- NiCuAl2 [P4/mmm]: DFT-PBE (remark: doubtful: it includes the strain energy of another functional's geometry) heat of formation -0.44 eV/atom
- HfZrSi2O8 [I-4m2], In_Si center (site 2 of 2), 1-in-6 replacement: DFT-PBE (remark: doubtful: the moment doesn't fit the electron count, so bands are partly filled on this k-mesh) total spin moment per cell 0.592 Bohr magnetons, largest local magnetic moment (spin contribution) 0.091 Bohr magnetons
- NbWS4 [P-6m2], neutral W interstitial, 24-atom cell, from the pure elements: DFT (LDA) (remark: doubtful: it includes the strain energy of another functional's geometry) E_f 0.04 eV
- InGaN2, (11-20)-oriented slab, film thickness ~8 Å, plane indexed on the ordered lattice, Al replacing the outermost In atoms: rSCAN E_vac − E_VBM 5.80 eV
- RuAl [P4/mmm], Ge substituting for Al, under -2.4% of biaxial strain in the (001) plane, 1 in 16: DFT-PBEsol density of states N(E) averaged over approximately EF ± 0.4 eV 0.673 states/eV per atom
- Rh2Sn(0 1 0) surface [Pnma], 6.3 Å thick layer: revPBE density of states N(E) averaged over approximately EF ± 0.2 eV 1.028 states/eV per atom
- magnesium telluride(1 1 0) surface [Fm-3m], 16.7 Å thick layer: PBEsol+D3(BJ) computed band gap 0.44 eV; vs experimental value: bulk MgTe (F-43m): band gap = 3.6 eV
- HfZrO4 [P21/m], neutral Zr vacancy, 24-atom cell: RPBE total spin moment per cell 3.976 Bohr magnetons, largest local magnetic moment (spin contribution) 0.646 Bohr magnetons
- anti-CdI2-type disilver fluoride(11-20) surface, 5.9 Å thick layer: DFT-PBE work function φ 4.62 eV
- MoSn2(0001) surface [P6222], 4.9 Å thick layer: HSEsol computed band gap 0.00 eV
- BiGaO3(11-20) surface [R3c], 8.3 Å thick layer: DFT-PBEsol electron affinity (EA) 4.16 eV
- MoSeTe, 2D slab: DFT (r2SCAN) computed band gap 1.46 eV